Computed values

phosphorus pentaselenide (P2Se5) (P2_1/c, #14)
functional: vdW-DF2
calculated Eg (direct): 0.98 eV

CeNi2Al3 (P6/mmm, #191)
functional: r²SCAN
enthalpy of formation: -0.6 eV/atom

xenotime yttrium orthophosphate
functional: HSE06+D3
enthalpy of formation: -3.3 eV/atom

rutile FeF2 (P42/mnm)
functional: PBE0
elastic stiffness c33: 170 GPa
elastic stiffness c44: 35.0 GPa
elastic stiffness c66: 79.0 GPa
experimental value: C33 = 184 GPa (1.5 K)

gadolinium gallium garnet (Gd3Ga5O12)
functional: LDA
elastic stiffness c33: 293 GPa
elastic stiffness c44: 87.3 GPa
elastic stiffness c66: 87.3 GPa
experimental value: C44 = 89.7 GPa (garnet, single crystal, 298 K)

MnP-type platinum silicide
functional: r2SCAN+rVV10
average volume per atom: 15 Å³ per atom
experimental value: volume = 14.95 Å³/atom (diffraction)

C15 HfV2
functional: rVV10
average volume per atom: 17 Å³ per atom
experimental value: volume = 16.87 Å³/atom (diffraction)

Sr2Si5N8 (Pmn2_1, #31)
functional: SCAN
cell parameter a: 5.695 Å
unit cell dimension b: 6.821 Å
cell length c: 9.311 Å